Formula; Space group; System; Method; Remark; Result; observed
orthorhombic Ni₂AuSn; Cmcm; (001) surface, d_slab = 6.5 Å; PBE; -; density of states within about 0.2 eV of the Fermi level 0.660 states/eV per atom; -
tetragonal RuPdZnPb; P4mm; (110) surface, d_slab = 6.8 Å; r2SCAN+SOC; doubtful: it includes the strain energy of another functional's geometry; surface energy 0.8 J/m2; -
hexagonal Zr₁₂MnNiTe₄; P6̄2m; -; PET-OMat-S (machine-learned potential); -; volume 21 Å³/atom; -
hexagonal ZrNbN₂; P6̄m2; neutral antisite zirconium on the niobium sublattice, 36-atom simulation cell, with respect to the elemental phases; PET-OMat-S (machine-learned potential); -; defect formation energy -1.4 eV; -
BiSb₃Te₆; -; neutral antisite antimony on the tellurium sublattice (site 2 of 6) in a sheet, 20 atoms per supercell; LDA; doubtful; work function 5.2 eV; -
monoclinic ordered Zr₀.₅Ti₀.₅O₂; P2₁/m; (010) surface, d_slab = 5.8 Å; PBEsol; -; surface energy 0.4 J/m2; -
monoclinic ordered Hf₀.₅Zr₀.₅O₂; P2₁/m; (010) surface, d_slab = 7.2 Å; PBE; -; surface energy 0.9 J/m2; -
θ-Al₂Cu; -; (101) surface, d_slab = 5.6 Å; vdW-DF-cx; doubtful: it includes the strain energy of another functional's geometry; surface energy 1.5 J/m2; -
4H-SiC; -; -; HSEsol; -; "theoretical widest gap near the Fermi level 3.116 eV; theoretical gap between filled and empty levels 3.116 eV"; band gap = 3.3 eV (4H, approximate)
trigonal ordered In₀.₅Ga₀.₅S₀.₂₅Te₀.₇₅; P3m1; lead substituting for indium (next to 1 In and 3 Te), site fraction 1/8; r2SCAN+D3(BJ); -; "lattice constant a 4.099 Å; lattice constant c 17.10 Å; mean distance from the doped site to its 4 nearest neighbours 2.962 Å; change in volume per atom 0.778 %"; -
HgSe; P3221; (10-10) surface, 4.9 Å film; HSE06@PBE; -; theoretical smallest direct gap 1.608 eV; bulk HgSe (F-43m): band gap = 0.0 eV (zero-gap material)
bcc In; -; substitutional bismuth, site fraction 1/32; PBEsol; doubtful; density of states within about 0.4 eV of the Fermi level 0.554 states/eV per atom; -
fergusonite LaNbO₄; C2/c; barium substituting for lanthanum, site fraction 1/4; PBE; -; "lattice constant a 7.767 Å; lattice constant b 11.87 Å; lattice constant c 5.486 Å; mean distance from the doped site to its 8 nearest neighbours 2.690 Å; change in volume per atom 3.756 %"; -
rhombohedral BiSbSe₂Te; R3m; 2D slab, 1L; r2SCAN+D3(BJ); -; theoretical band gap 1.2 eV; bulk BiSbSe2Te (alloy, R-3m): band gap = 0.16 eV (300 K, onset of infrared transmittance)
orthorhombic Zn₂Al₃; Immm; -; PET-MAD-S 1.6 (machine-learned potential); -; volume 16 Å³/atom; -
hexagonal Al₂GaB₃N₃As₃; P6̄2m; -; MACE-MPA-0+D3(BJ) (machine-learned potential); doubtful: it relaxed to a cell whose proportions differ from the given one's by over 8%; "highest zone-centre vibration of the computed cell 824.4 cm⁻¹; energy of mixing from GaBNAs and AlBNAs in the P-6m2 structure -4.172 meV/atom"; -